In experiments on unstrained BaTiO3 (Pm-3m), the volume is 12.89 Å³/atom (diffraction).
Q: What does rigid-ion Morse (force field) give for cubic BaTiO3 (Pm-3m) (-2.4% uniaxial strain along [111])?
A: The volume is 12.6 Å³/atom.

Task: estimate the PET-OMat-S (machine-learned potential) result for NiCdZn2O4 (No. 38).
Answer: volume 14.0 Å³/atom

Q: What does MACE-MPA-0 (machine-learned potential) give for MnPtNi6 (No. 123) (10 GPa)?
A: The volume is 11.3 Å³/atom.

Task: estimate the PBE result for CuInIr4O8 (F-43m).
Answer: volume 12.6 Å³/atom

Q: What does MACE-MPA-0 (machine-learned potential) give for Nb2TiVSe8 (No. 12)?
A: The volume is 21.4 Å³/atom.

Task: estimate the PBEsol result for Ca2ZrPbO6 (No. 123).
Answer: volume 14.4 Å³/atom

Experimentally, PtBi2 (Pa-3) has a volume of 25.09 Å³/atom (diffraction).
Q: What does r²SCAN give for trigonal PtBi2 (No. 157)?
A: The volume is 26.8 Å³/atom.

Q: What does LDA give for AlWCo6 (No. 123)?
A: The volume is 10.6 Å³/atom.